According to HSE06+D3, Y2CBr2 (R-3m, rhombohedral) has a unit-cell edge length a of 3.740 Å, a c of 29.62 Å, a ρ_calc of 4.856 g/cm³, an average distance from each atom to its closest neighbor of 2.674 Å, a shortest Br–neighbor distance in the first coordination shell of 2.886 Å and a maximum distance from Br to its first-shell neighbors of 2.886 Å. When it is measured, a = 3.755, c = 29.125 Å (3-layer polytype).
At the r²SCAN level, MgHg3S2Te2 (R3m, rhombohedral) (+2% biaxial strain in the (0001) plane) shows a unit-cell edge length a of 4.490 Å, a c of 42.43 Å, a ρ_calc of 6.359 g/cm³, an average distance from each atom to its closest neighbor of 2.658 Å, a shortest S–neighbor distance in the first coordination shell of 2.553 Å and a maximum distance from S to its first-shell neighbors of 2.679 Å.
At the r²SCAN level, VRuCoSi3 (R3m, rhombohedral) (-2% biaxial strain in the (0001) plane) shows a unit-cell edge length a of 3.750 Å, a c of 20.16 Å, a ρ_calc of 5.989 g/cm³, an average distance from each atom to its closest neighbor of 2.307 Å, a shortest Si–neighbor distance in the first coordination shell of 2.251 Å and a maximum distance from Si to its first-shell neighbors of 2.739 Å.
At the r²SCAN level, Sn4GeSeTe4 (R3m, rhombohedral) shows a unit-cell edge length a of 4.376 Å, a c of 56.01 Å, a ρ_calc of 6.098 g/cm³ and an average distance from each atom to its closest neighbor of 2.967 Å.